Computed values

## A15 V3Ge (Pm-3n), As substitutional on Ge, 25% As
DFT-PBE results
remark: doubtful
electronic density of states near the Fermi level (within about 0.4 eV): 1.022 states/eV per atom

## PtNiSi2 (Pmn21), Pd substitutional on Ni, under -3.6% of biaxial strain in the (010) plane (on the ordered crystal's own axes), 25% Pd
DFT-r2SCAN results
electronic density of states near the Fermi level (within about 0.4 eV): 0.259 states/eV per atom

## MgCdCo4O8 (F-43m)
DFT-PBE results
remark: doubtful
directional harmonic mean hole mass ⟨1/mh*⟩⁻¹: 3.488 m_0

## LuAu2In (Fm-3m), (110) surface, 9.8 Å film
CHGNet 0.3.0 (machine-learned potential) results
surface energy γ: 0.4 J/m^2

## HfSTe (P3m1), sheet, 4 layers
PBE+D3(BJ) results
energy of cleavage: 0.5 J/m^2

## NbSSe (P-6m2)
rVV10 results
remark: doubtful
electronic density of states near the Fermi level (within about 0.4 eV): 0.707 states/eV per atom

## rock-salt TiN (Fm-3m), (110) surface, 9.0 Å film
DFT-PBEsol results
remark: doubtful: it includes the strain energy of another functional's geometry
surface energy γ: 2.9 J/m^2

## iron antimonate (F222), neutral interstitial Fe, 36-atom cell
DFT-r2SCAN results
remark: doubtful: the moment doesn't fit the electron count, so bands are partly filled on this k-mesh
total magnetic moment per cell: 4.184 Bohr magnetons
largest single-site spin moment (m_max): 3.746 Bohr magnetons

## C54 titanium disilicide (010) surface (Fddd), 4.1 Å film
DFT (LDA) results
remark: doubtful: it includes the strain energy of another functional's geometry
surface energy γ: 2.4 J/m^2

## PbBr2 (P63mc)
HSE03 results
computed energy gap: 3.1 eV
measured: PbBr2 (Pnma): optical gap 3.93 eV (8 K, two-photon excitation spectroscopy)

## SiC7 (P-42m), As substitutional on Si, under -1% of biaxial strain in the (001) plane, 1 in 4
DFT-PBE results
cell parameter a: 3.773 angstrom
unit-cell parameter c: 3.859 angstrom
avg. dopant–NN distance (4 neighbors): 1.809 angstrom
per-atom volume change ΔV/V0: 0.834 %

## Ga2Al2P3As (Amm2), neutral vacant As site, 32-atom cell, from the pure elements
DFT-PBE results
remark: doubtful: it includes the strain energy of another functional's geometry
formation energy E_f: 3.0 eV